Simulation summary

## body-centered cubic W
r2SCAN+SOC results
cell volume per atom: 15.9 A^3/atom
lab value: volume = 15.85 Å³/atom (298 K, diffraction)

## ZnMg2As2 (space group No. 156), (0001)-plane biaxial strain: -1.5%
DFT (LDA) results
cell volume per atom: 19.0 A^3/atom

## Mg2LiNaI6 (space group No. 8)
DFT (LDA) results
remark: doubtful: it includes the strain energy of another functional's geometry
E_f: -1.38 eV atom⁻¹

## Ga2ZnCu2Se5 (space group No. 8)
MACE-MPA-0 (machine-learned potential) results
compression modulus: 58 GPa

## MoVSi4C6 (space group No. 156)
PET-OMat-S (machine-learned potential) results
softest optical mode frequency at q = 0 (negative if unstable): 79.42 cm-1

## ZnLi3 (space group No. 187)
DFT-HSE06 results
cell volume per atom: 17.3 A^3/atom

## Zn3HgCd2O6 (space group No. 156)
DFT (LDA) results
cell volume per atom: 13.5 A^3/atom

## Ba3SrNb2O9 (space group P-3m1)
DFT-PBEsol results
cell volume per atom: 15.5 A^3/atom
lab value: Ba3SrNb2O9 (P63/mmc): volume = 16.33 Å³/atom (diffraction)

## TiLi2I6 (space group No. 148)
DFT (LDA) results
compression modulus: 22 GPa

## TiHf2O6 (space group No. 12)
DFT-r2SCAN results
average electron effective mass: 1.86 m₀

## LaZn (space group Pm-3m), on the lattice of LuZn
DFT-r2SCAN results
remark: without LO-TO splitting
maximum zone-center phonon frequency (no LO-TO splitting): 175 cm-1

## Al2CdZnI8 (space group No. 1)
DFT (LDA) results
remark: doubtful
hole conductivity effective mass (directional harmonic mean): 1.747 m₀

## Mg3Zn2Sn (space group P4/mmm)
DFT-HSE06 results
N(E) within ~0.2 eV of E_F: 0.289 states/eV per atom

## WNb2CN2 (space group No. 38)
DFT-r2SCAN results
softest optical mode frequency at q = 0 (negative if unstable): 158.5 cm-1

## Ba2MgH6 (space group Fm-3m)
DFT-r2SCAN results
static dielectric constant: 14.7

## PtSnZrSe6 (space group No. 8)
rVV10 results
cell volume per atom: 25.0 A^3/atom

## Hg3CdMgS5 (space group No. 160)
DFT-PBEsol results
cell volume per atom: 24.6 A^3/atom

## AlRuBa2O6 (space group No. 225)
SevenNet-l3i5 (machine-learned potential) results
remark: not the ground state
polycrystalline shear modulus in the Voigt-Reuss-Hill approximation: 68.28 GPa
E_Hill: 179.2 GPa
elastic stiffness c11: 205.7 GPa
elastic stiffness c12: 135.7 GPa
elastic stiffness c44: 106.6 GPa
Poisson's ratio from the Hill-averaged bulk and shear moduli: 0.312

## Zn2PtTi3 (space group No. 99)
DFT-r2SCAN results
N(E) within ~0.2 eV of E_F: 0.522 states/eV per atom
polycrystalline shear modulus in the Voigt-Reuss-Hill approximation: 66.07 GPa
E_Hill: 171.7 GPa
elastic stiffness c11: 185.3 GPa
elastic stiffness c12: 133.2 GPa
elastic stiffness c13: 115.2 GPa

## WMo4 (space group C2/m)
DFT-HSE06 results
cell volume per atom: 15.5 A^3/atom

## Ir2EuGe2 (space group No. 139), same cell size and shape as CaIr2Ge2
MS-PBEl results
total magnetic moment per atom: 1.37 μB/atom

## GeTe2 (space group No. 164), same cell size and shape as PtTe2
HISS results
calculated bandgap energy: 0.00 eV
lab value: GeTe2 (phase not stated): optical gap = 0.82 eV (film, annealed at 100 °C, partly crystallised, Tauc plot)

## A15 IrTi3
DFT (LDA) results
E_f: -0.62 eV atom⁻¹

## Ca4PCl5 (space group No. 12), uniaxial strain ε = -2% along [100]
DD-PBE0 results
calculated bandgap energy: 3.90 eV

## SrCaGe (space group F-43m)
PBEsol0 results
cell volume per atom: 33.3 A^3/atom
lab value: SrCaGe (Pnma): volume = 30.77 Å³/atom (diffraction)

## GeAs2Te4 (space group R-3m)
rVV10 results
remark: without LO-TO splitting
maximum zone-center phonon frequency (no LO-TO splitting): 180 cm-1

## W2NiCoAs4 (space group No. 164)
DFT (LDA) results
E_f: -0.22 eV atom⁻¹

## Hf3Ru2Ni (space group P4/mmm)
DFT-PBEsol results
remark: without LO-TO splitting
maximum zone-center phonon frequency (no LO-TO splitting): 200 cm-1

## Co5Fe (space group No. 189)
PET-OMat-S (machine-learned potential) results
E_f: 0.02 eV atom⁻¹

## Sr2OIBr (space group No. 46)
r2SCANh results
calculated bandgap energy: 4.77 eV

## SnSe2O6 (space group No. 14)
DFT-r2SCAN results
mean separation ⟨d⟩ between tin and its 6 closest neighbors: 2.053 Å

## PtMg2Ba (space group No. 160)
DFT-HSE06 results
N(E) within ~0.2 eV of E_F: 0.533 states/eV per atom
avg. Fermi velocity v_F: 5.296 10⁵ m/s